With OFR2, we obtain for InGa2P2As (No. 1) (remark: doubtful: it includes the strain energy of another functional's geometry) a ΔH_mix relative to Ga3P2As (C222) and In3P2As (C222) of 16.03 meV atom⁻¹. With r²SCAN, we obtain for ordered In0.5Al0.5Sb0.125As0.875 (No. 160) a lowest zone-centre optic mode frequency (negative when imaginary) of 25.71 cm-1. Calculations on ordered Sn0.125Si0.875 (No. 8) (-0.8% biaxial strain in the (001) plane) with r²SCAN yield an atomic volume of 21 Å³ per atom. Calculations on ScCo2BSi (No. 42) with BLYP yield a density of states within about 0.4 eV of the Fermi energy of 0.523 states/eV per atom. With HSE12s+SOC, we obtain for Ti2NbSi2 (No. 127) (-1.5% uniaxial strain along [110]) a density of states within about 0.2 eV of the Fermi energy of 0.359 states/eV per atom, an E_strained − E_unstrained of 3.149 meV atom⁻¹ and an applied uniaxial stress (σ > 0 for tension) of -4.423 GPa. Calculations on ScFeB2O6 (No. 148) with mTASK (remark: not the ground state) yield a total magnetic moment per atom of 0.5 μB/atom. Calculations on Sr2TlTaO6 (Fm-3m) with DD-r2SCANH yield a computed electronic band gap of 5.3 eV. Calculations on RbLi2YCl6 (R-3) with PBEsol yield a static relative permittivity of 7. With BEEF-vdW, we obtain for TiNbGe2As2 (P4mm) a ΔHf of -0.5 eV atom⁻¹. With HSE06, we obtain for Cr2Rh (No. 227) (remark: without LO-TO splitting) a highest-frequency Γ mode without LO–TO splitting of 293 cm-1. Calculations on In2Ga4TeS3Se2 (Cm) with r2SCAN+rVV10+SOC yield an atomic volume of 26 Å³ per atom. Calculations on LuB2C2 (No. 140) with rev-vdW-DF2 yield an atomic volume of 10 Å³ per atom. In the lab, LuB2C2 (P4/mbm) shows a volume of 9.76 Å³/atom (diffraction). Calculations on SnSi2Ge3 (No. 8) (+2% biaxial strain in the (001) plane) with r²SCAN yield a lattice parameter a of 13.70 Å, a length of lattice vector b of 4.133 Å, a unit-cell edge length c of 5.691 Å, a crystallographic density Dx of 4.483 g/cm^3, a ⟨dNN⟩ of 2.451 Å and a shortest Sn–neighbor distance in the first coordination shell of 2.611 Å. With PET-OMat-S+D3(BJ) (machine-learned potential), we obtain for GaIBr (C2/m) an atomic volume of 37 Å³ per atom. Calculations on TiTaMoRu3 (No. 156) with HSE06 yield an atomic volume of 15 Å³ per atom. Calculations on AlB2-type TiB2 (P6/mmm) with HSE06 (remark: doubtful: it includes the strain energy of another functional's geometry) yield a ΔHf of -1.2 eV atom⁻¹. Experiment gives it a formation enthalpy of -76.6 kcal/mol (298 K, recommended from two calorimetric studies). With r²SCAN, we obtain for FePt2Ni (P4/mmm) (-2.25% uniaxial strain along [001]) (remark: without LO-TO splitting) a highest-frequency Γ mode without LO–TO splitting of 237 cm-1. With GAM, we obtain for SrReGe (P4/nmm) a ΔHf of 0.2 eV atom⁻¹. Calculations on LaYCuZn (No. 216) with HSE06 yield a density of states within about 0.2 eV of the Fermi energy of 0.649 states/eV per atom, a mean magnitude of the group velocity on the Fermi surface of 4.644 10⁵ m/s, a Hill-averaged shear modulus GH of 29.61 GPa, a Hill Young's modulus EH of 75.57 GPa, a C11 of 93.78 GPa and a C12 of 37.44 GPa. With HSEsol, we obtain for ScAu2NiB (P4/mmm) a density of states within about 0.2 eV of the Fermi energy of 0.373 states/eV per atom. With r²SCAN, we obtain for FrLiHgSe2 (No. 119) a lattice parameter a of 4.440 Å, a unit-cell edge length c of 15.02 Å, a crystallographic density Dx of 6.599 g/cm^3, a ⟨dNN⟩ of 2.928 Å and an average bond length from Se to its 4 closest atoms of 2.698 Å. Calculations on MoCr7 (No. 139) (+2% biaxial strain in the (001) plane) with HSE06 (remark: without LO-TO splitting) yield a highest-frequency Γ mode without LO–TO splitting of 363 cm-1. Calculations on SnTiSiGeO7 (P1) with PBEsol yield a K0 of 108 GPa. With WC, we obtain for Ta7Pt (No. 139) (-0.5% uniaxial strain along [100]) a density of states within about 0.2 eV of the Fermi energy of 0.705 states/eV per atom. With r²SCAN, we obtain for Lu3AgO6 (No. 10) an atomic volume of 13 Å³ per atom. With PET-OMat-S+D3(BJ) (machine-learned potential), we obtain for MgCd3Ge2O8 (R-3m) a C44 of 55.45 GPa, a Poisson's ratio (Hill) of 0.329, a polycrystalline P-wave velocity of 5.984 km/s, a transverse elastic wave velocity in the polycrystal of 3.020 km/s and an elastic Debye temperature θD of 437.9 K. With r²SCAN, we obtain for Ta4CuGa (No. 97) a ΔHf of -0.1 eV atom⁻¹. With r2SCAN+D3(BJ), we obtain for PtGe3S4Se2Te2 (No. 1) a K0 of 38 GPa. With LDA, we obtain for Ag2AlSn (No. 123) a lowest zone-centre optic mode frequency (negative when imaginary) of 52.56 cm-1. With PET-OMat-S (machine-learned potential), we obtain for CSi7 (Pm) an atomic volume of 17 Å³ per atom. Calculations on LiVO2 (R-3m) with PBEsol yield a crystallographic density Dx of 4.545 g/cm^3, a ⟨dNN⟩ of 2.008 Å, a lattice parameter a of 2.765 Å, a unit-cell edge length c of 14.88 Å and an average V-site bond length (6 nearest neighbors) of 1.994 Å. Experimentally, LiVO2 (R-3m) has a density of 4.4 g/cm³ and a = 2.84, c = 14.7 Å (α-NaFeO2 type). Calculations on ordered AgAlSe0.5S1.5 (No. 5) with HSE06 (remark: without LO-TO splitting) yield a highest-frequency Γ mode without LO–TO splitting of 437 cm-1.